Q: What does r²SCAN+rVV10 give for IrSbTe in Pmn21 (no spin)?
A: The cell volume per atom is 23.0 Å^3/atom.

Q: What does DFT-r2SCAN give for orthorhombic intermetallic BaPdSn2 in Cmcm, #63?
A: The cell volume per atom is 27.8 Å^3/atom.

Q: What does DFT-r2SCAN give for cubic manganese tantalum nitride Mn2TaN4 in Fd-3m, #227?
A: The cell volume per atom is 10.7 Å^3/atom.

Task: estimate the DFT-r2SCAN result for orthorhombic tungsten nickel boride WNi2B2 in Cmmm, #65.
Answer: cell volume per atom 9.4 Å^3/atom

Q: What does DFT-r2SCAN give for cubic intermetallic ZrMoRu2 in Fm-3m, #225?
A: The cell volume per atom is 16.0 Å^3/atom.

Task: estimate the DFT-r2SCAN result for CaUAs2 in R-3m.
Answer: cell volume per atom 26.2 Å^3/atom

In the lab, ZnAl2O4 (Fd-3m) shows a volume of 9.44 Å³/atom (diffraction).
Q: What does DFT-r2SCAN give for zinc aluminate spinel in Fd-3m, #227?
A: The cell volume per atom is 9.4 Å^3/atom.

Q: What does DFT-r2SCAN give for Ti2FeCoAs2 in Immm?
A: The cell volume per atom is 14.2 Å^3/atom.

Task: estimate the DFT-PBE result for monoclinic intermetallic La2NiZn3 in Cm, #8.
Answer: cell volume per atom 21.3 Å^3/atom

As measured, MgWO4 (P2/c) has a volume of 10.98 Å³/atom (diffraction).
Task: estimate the DFT-r2SCAN result for MgWO4 in Imma.
Answer: cell volume per atom 12.9 Å^3/atom

Q: What does DFT-r2SCAN give for tetragonal CaSbTe in P4/nmm, #129?
A: The cell volume per atom is 35.2 Å^3/atom.

Experiment gives PbHfO3 (Pbam) a volume of 14.10 Å³/atom (100 K, diffraction).
Q: What does r²SCAN+rVV10 give for orthorhombic PbHfO3 (lead hafnium oxide) in Cmcm, #63?
A: The cell volume per atom is 14.0 Å^3/atom.

When CsCuZrSe3 (Cmcm) is measured, the volume is 26.32 Å³/atom (153 K, diffraction).
Task: estimate the r²SCAN+rVV10 result for CsCuZrSe3 in Cmcm.
Answer: cell volume per atom 26.4 Å^3/atom

Task: estimate the r²SCAN+rVV10 result for monoclinic cesium gold bromide CsAuBr4 in C2/c, #15.
Answer: cell volume per atom 35.1 Å^3/atom

Task: estimate the DFT-r2SCAN result for tetragonal intermetallic Zr3Mn2 in I4/mmm, #139 (spin-unpolarized).
Answer: cell volume per atom 17.6 Å^3/atom

In experiments on B2O3 (P3121), the volume is 9.05 Å³/atom (diffraction).
Task: estimate the DFT-r2SCAN result for beta-B2O3 in Cmc21.
Answer: cell volume per atom 7.5 Å^3/atom

Task: estimate the DFT-r2SCAN result for rhombohedral lithium nickel silicide Li2Ni5Si3 in R-3m, #166.
Answer: cell volume per atom 10.5 Å^3/atom

Task: estimate the DFT-r2SCAN result for orthorhombic Li7Fe2O2Cl9 in Immm, #71.
Answer: cell volume per atom 16.8 Å^3/atom

Task: estimate the DFT-r2SCAN result for monoclinic KCr3SiO8 in Cm, #8.
Answer: cell volume per atom 10.3 Å^3/atom

Experiment gives Li2(IO3)2(O2) (P21/c) a volume of 14.40 Å³/atom (diffraction).
Task: estimate the DFT-PBEsol result for Li2(IO3)2(O2) in P1.
Answer: cell volume per atom 15.2 Å^3/atom

Q: What does r²SCAN+U give for Li3Co5O10 in C2/c?
A: The cell volume per atom is 9.3 Å^3/atom.

Q: What does DFT-r2SCAN give for PaUTiO6 in P-1?
A: The cell volume per atom is 12.6 Å^3/atom.

Q: What does DFT-r2SCAN give for monoclinic palladium chromium oxide PdCr3O8 in C2/m, #12?
A: The cell volume per atom is 12.2 Å^3/atom.

Q: What does DFT-r2SCAN give for orthorhombic scandium cobalt arsenide Sc3Co4As4 in Immm, #71?
A: The cell volume per atom is 14.6 Å^3/atom.